Simulation summary

We ran DFT (r2SCAN) on B2 YIr (remark: doubtful: the k-mesh, or the interpolation on it, may be too coarse) and found that its N(E) within ~0.2 eV of E_F is 0.212 states/eV per atom and its mean carrier speed at the Fermi energy is 2.303 10⁵ m/s.

We ran r2SCAN+rVV10 on SnSbBr in P3m1, No. 156 and found that its N(E) within ~0.2 eV of E_F is 0.179 states/eV per atom and its mean carrier speed at the Fermi energy is 2.977 10⁵ m/s.

We ran vdW-DF-C09 on the lithium lanthanum cadmium phosphide LiLaCdP2 in Pmmm, No. 47 (external pressure of 5 GPa) and found that its N(E) within ~0.2 eV of E_F is 0.209 states/eV per atom.

Experimentally, NaNiO2 (monoclinic Jahn-Teller distorted layered structure, C2/m) at ambient pressure has an ordered moment of 1 μB (powder, for Ni, neutron diffraction). When O3-sodium nickel oxide in R-3m, No. 166 (external pressure of 5 GPa) is calculated with DFT (PBE), the N(E) within ~0.2 eV of E_F is 0.566 states/eV per atom, the mean carrier speed at the Fermi energy is 1.324 10⁵ m/s, the spin polarisation of the electronic states near the Fermi level is 99.97 % and the largest single-site spin moment (m_max) is 0.756 μ_B.